1. (1 0 0)-oriented ordered Ga0.2Al0.8P surface (#44), 7.8 Å thick film: HSE06@PBE theoretical minimum vertical band gap 2.207 eV
2. Al5Mo (#182): MACE-MPA-0 (machine-learned potential) V/N 15 Å³ per atom; vs observed: volume 15.43 Å³/atom (diffraction)
3. α-LiAlO2 (R-3m), (11-20) surface, 5.7 Å film: PBE conduction band minimum below the vacuum level 2.5 eV
4. ordered Al0.5Ga0.5As (#123): PBE length of lattice vector a 3.788 Å, c lattice constant 5.355 Å, density 5.329 g/cc, mean distance to the closest neighbouring atom 2.677 Å, minimum atomic pair distance r_min 2.677 Å
5. moncheite (PtTe2), tellurium-site phosphorus (PTe), sublattice concentration 1/18: PBEsol average DOS within approximately ±0.4 eV of the Fermi level 0.377 states/eV per atom
6. (11-20)-oriented NiAs-type ZrTe surface (#194), 5.5 Å thick film: LDA electron work function 3.7 eV
7. NbC, (001) film, about 11 Å thick, with V for the outermost Nb: PBE mean distance to the closest neighbouring atom 2.110 Å, vertical height h between the lowest and highest atoms 8.840 Å, substituent–host nearest-neighbor distance in the film 1.977 Å
8. (0 0 1)-oriented Sn2In2Au surface (#12), 6.4 Å thick film: PBE electron work function 4.1 eV